crystal	space group	case	lab value	method	result
FrCsPb2F6	Fm-3m	-0.8% biaxial strain in the (111) plane	-	DFT-HSE06	calculated minimum direct band gap 3.879 eV; strain energy 0.475 meV per atom; average in-plane stress (tensile positive) -0.409 GPa
Cd4SSe3	Pm	-	-	evGW0@r2SCAN	calculated minimum direct band gap 1.515 eV
K4AuHCl2	No. 10	-	-	DFT-HSE06	calculated minimum direct band gap 3.478 eV
BiSBr	No. 11	-	BiSBr (Pnma): smallest direct gap 2.03 eV (film, photothermal deflection spectroscopy)	rMGGAC	calculated minimum direct band gap 2.661 eV